Computed values

compound & space group & case & experimental value & functional & remark & result \\
\hline
Be3Cd2Zn2Te7 & R3m & - & - & DFT (PBEsol) & - & hole mass (harmonic mean over directions) 0.339 m_e \\
RhRu$_{9}$ & P-6m2 & -2.4% biaxial strain in the (0001) plane & - & r2SCAN meta-GGA & - & lattice constant a 2.642 Å; lattice constant c 21.68 Å; density 12.83 g/cm³; mean distance to the nearest neighbour 2.633 Å; shortest distance from Ru to its first shell of neighbours 2.619 Å; longest distance from Ru to its first shell of neighbours 2.689 Å \\
SnC & P3m1 & - & - & optB88-vdW & - & volume 18 Å³ per atom \\
GaInTe$_{2}$ & P6$_{3}$mc & - & - & r²SCAN+rVV10 & doubtful: it includes the strain energy of another functional's geometry & energy of formation -0.4 eV per atom \\
HfTiMo2CN3 & P3m1 & +1.2% uniaxial strain along [1-100] & - & DFT (PBE) & - & lattice constant a 2.970 Å; lattice constant c 11.33 Å; density 9.142 g/cm³; mean distance to the nearest neighbour 2.188 Å; shortest distance from Ti to its first shell of neighbours 2.164 Å; longest distance from Ti to its first shell of neighbours 2.185 Å \\
CrSe & P6$_{3}$/mmc & - & - & LAK & - & net moment 0.1 μB per atom \\
TaScN$_{2}$ & P6$_{3}$/mmc & - & - & PET-MAD-S 1.6 (machine-learned potential) & - & volume 11 Å³ per atom \\
InCu$_{2}$ScO$_{4}$ & P-3m1 & -3% biaxial strain in the (0001) plane & - & DFT (PBE) & - & strain normal to the (0001) plane 1.722 % \\
GeBiSb3Te7 & P3m1 & - & - & rVV10 & - & volume 34 Å³ per atom \\
Ti8C5 & R-3m & - & - & DFT (PBE) & doubtful: the average over energy may be far from the value at the Fermi level itself, and can even change the other way & density of states within about 0.4 eV of the Fermi level 0.506 states/eV per atom \\
NbHfP$_{2}$ & P-3m1 & P-3m1 order with 25% unlike pairs & - & DFT (PBEsol) & - & density of states within about 0.4 eV of the Fermi level 0.463 states/eV per atom; energy relative to the P-6m2 order 11.63 meV/atom \\
AlGaN$_{2}$ & P3m1 & +1% biaxial strain in the (0001) plane & - & BLYP & - & calculated smallest direct gap 2.521 eV \\
β-MoSi2 & P6222 & - & MoSi2 (I4/mmm): volume = 13.42 Å³/atom (diffraction) & SevenNet-l3i5 (machine-learned potential) & - & volume 14 Å³ per atom \\
SrPd2As2 & I4/mmm & - & band gap = 0 eV (a metal, no gap) & DFT (PBE) & - & calculated band gap 0.0 eV \\
RuIn & Pm-3m & - & - & PET-OMat-S (machine-learned potential) & - & bulk modulus 154 GPa \\
monoclinic Nb$_{6}$C$_{5}$ & - & -2.4% biaxial strain in the (001) plane & - & DFT (PBEsol) & - & longest distance from C to its first shell of neighbours 2.221 Å; strain normal to the (001) plane 1.690 % \\
Al$_{2}$GaN$_{3}$ & Cm & +2.4% biaxial strain in the (001) plane & - & DFT (PBE) & - & mean electron mass 0.25 electron masses \\
NiCu3 & Cmmm & at 3 GPa & - & EAM (force field) & - & volume 12 Å³ per atom \\
SnGe3Se4 & - & sheet, +0.8% biaxial strain in its plane & - & DFT (PBE) & doubtful & mean electron mass 0.24 electron masses \\
MoTiHf$_{2}$Si$_{4}$ & Pmmm & at 4 GPa & - & r2SCAN meta-GGA & - & volume 15 Å³ per atom \\
HT-LiCoO₂ & - & - & - & GW (G₀W₀@PBEsol) & - & calculated band gap 1.7 eV \\
Ti$_{3}$HfO$_{8}$ & P2/m & -1% biaxial strain in the (001) plane & - & DFT (PBE) & doubtful & mean electron mass 0.89 electron masses \\
Pb2AlNbO6 & Pmm2 & +1.5% biaxial strain in the (001) plane & - & PET-MAD-S 1.6 (machine-learned potential) & - & volume 12 Å³ per atom \\
B$_{2}$NP & P-6m2 & - & - & DFT-LDA & without LO-TO splitting & top optical phonon 1375 cm⁻¹ \\
berlinite (AlPO$_{4}$) & - & +3% uniaxial strain along [11-20] & - & DFT (PBEsol) & doubtful & hole mass (harmonic mean over directions) 3.863 m_e \\
NbTaC$_{2}$ & P-6m2 & - & - & DFT (PBE) & - & volume 13 Å³ per atom \\
Fe4S2TeSe & P-6m2 & - & - & AM05 & - & density of states within about 0.2 eV of the Fermi level 0.994 states/eV per atom \\
AlScBiLaO$_{6}$ & P4$_{2}$/m & - & - & MACE-MPA-0 (machine-learned potential) & - & volume 12 Å³ per atom \\
cubic ZrN & - & - & bulk modulus = 248 GPa & PET-MAD-S 1.6 (machine-learned potential) & - & bulk modulus 210 GPa \\
CsO$_{3}$Cl & Pmn2$_{1}$ & +3% biaxial strain in the (100) plane & - & DFT (PBE) & doubtful & hole mass (harmonic mean over directions) 7.369 m_e \\
VCl$_{2}$Br$_{2}$ & Cm & at 3 GPa & - & DFT-LDA & - & net moment 0.2 μB per atom \\
Cu$_{3}$Cr$_{4}$O$_{8}$ & P-1 & - & - & PBE+U & - & largest spin moment on one atom 3.600 μB \\